DFT results

InPtPdTi (F-43m) by AM05 → volume 16.1 Å^3/atom
InAgSiSe4 (I-4) by PET-OMat-S (machine-learned potential) → volume 26.9 Å^3/atom
In3SbTe2 (Immm), at 0.5 GPa by PBEsol → volume 28.2 Å^3/atom
Ga12Ru3Fe (Amm2), ε_biax = +2.4% in the (001) plane by PET-MAD-S 1.6 (machine-learned potential) → volume 17.7 Å^3/atom
WGe2 (I4/mmm), ε_biax = +2% in the (001) plane by OFR2 → volume 15.4 Å^3/atom
Ti5VCN5 (P3m1) by HSE03 → volume 9.3 Å^3/atom
ordered W0.5Mo0.5Si1.75Ge0.25 (I4mm), at 4.5 GPa by PET-MAD-S 1.6 (machine-learned potential) → volume 13.2 Å^3/atom
Al2Zn2Y (I4/mmm) by r2SCAN+rVV10 → volume 18.0 Å^3/atom
V3HfP2 (I4mm) by HSE06 → volume 13.8 Å^3/atom
CrRb2Br4 (I4/mmm) by MACE-MPA-0 (machine-learned potential) → volume 35.3 Å^3/atom
MgPb2SSe2 (Imm2), [100] axis strained uniaxially by -0.75% by PET-OMat-S (machine-learned potential) → volume 25.9 Å^3/atom
ordered CdS0.8Se0.2 (R3m), at 2 GPa by LDA → volume 24.3 Å^3/atom
YGe2TaO8 (I-4m2) by r²SCAN → volume 11.9 Å^3/atom
MgZn2S2Se (I-4m2) by PBEsol → volume 21.3 Å^3/atom
CaPd2As2 (I4/mmm) by PBEsol → volume 18.6 Å^3/atom
Ga2InY3La3Ge3 (C2), ε_biax = -1.5% in the (001) plane by r²SCAN → volume 25.7 Å^3/atom
Ba2ZnAu (P3m1) by WC → volume 36.2 Å^3/atom
Ga4Au4Sc2YLa (C2/m) by r2SCAN+D3(BJ)-ATM → volume 20.1 Å^3/atom
WB2 (R-3m) by PET-OMAD-S (machine-learned potential) → volume 9.1 Å^3/atom; vs measured: WB2 (P6/mmm): volume = 8.03 Å³/atom (diffraction)
Sc2S2Se (Immm) by PET-MAD-S 1.6 (machine-learned potential) → volume 22.9 Å^3/atom
Cu2CaSe2 (P-3m1) by LDA → volume 18.2 Å^3/atom
Ni6Ru3W2Mo (C2/m) by HSE06 → volume 12.3 Å^3/atom
InSe (Cm) by rVV10 → volume 30.6 Å^3/atom
GeC (R3m) by PBEsol → volume 11.9 Å^3/atom